First-principles data

crystal, symmetry, system, theory, theoretical lowest direct band-gap energy E_dir [eV], experiment
Ge2SSe, Pmc21, "sheet, 2 layers", SCAN, 1.462, "bulk Ge2SSe (alloy, Pnma): smallest direct gap 1.38 eV (polarised absorption and photoreflectance)"
orthorhombic Sb2Se3, Pnma, -, PBE+D3, 0.731, "smallest direct gap 1.17 eV (orthorhombic, 298 K)"
monoclinic GeSSeSn, Pm, "isolated sheet, 4 layers", HSE06, 1.447, -
3R-CuInO2, -, -, HSE03, 2.199, -
trigonal Cd2HgS2Se (11-20) surface, P3m1, 4.2 Å film, HSE06+D3(BJ), 2.635, -
wurtzite InN, P63mc, "(11-20) surface, 7.2 Å film", PBE, 0.623, "bulk InN (P63mc): band gap 0.7 eV (300 K, direct)"
monoclinic gallium niobium oxide GaNbO4 (1 1 0) surface, C2/m, 10.8 Å film, HSE06@PBE, 5.463, -
α-cristobalite GeO2, -, -, PBE, 3.475, "GeO2 (rutile, P42/mnm): band gap 4.68 eV"
monoclinic Bi2Sb2SeTe5 (0 1 0) surface, Cm, 6.4 Å film, PBEsol, 0.228, -
cubic O4SiZr (1 1 0) surface, F-43m, 11.7 Å film, HSE06@PBE, 2.976, -
tetragonal lead tin oxide PbSn3O4, P4mm, "isolated sheet, 2 layers", HSE06@PBE, 1.838, -
α-quartz SiO2, P3221, "(0001) surface, 11.0 Å film", HSE06@PBE, 5.585, "bulk SiO2 (P42/mnm): optical gap 8.75 eV (single crystal, 290 K, optical absorption threshold)"
magnesium zinc oxide MgZn2O3, -, "(010)-oriented slab, about 15 Å thick ({110} on the underlying cubic axes)", LDA, 1.455, -
cubic GaP (1 1 0) surface, -, 9.6 Å film, PBE+D3, 1.685, bulk GaP (F-43m): smallest direct gap 2.9 eV (300 K)
CuPt-ordered AsGa2Sb (11-20) surface, -, 8.3 Å film, PBEsol, 0.938, "bulk GaAs0.5Sb0.5 (alloy, F-43m): band gap 0.81 eV"
1T-HfS2, P-3m1, "isolated sheet, 4 layers", PBE0@PBE, 3.568, -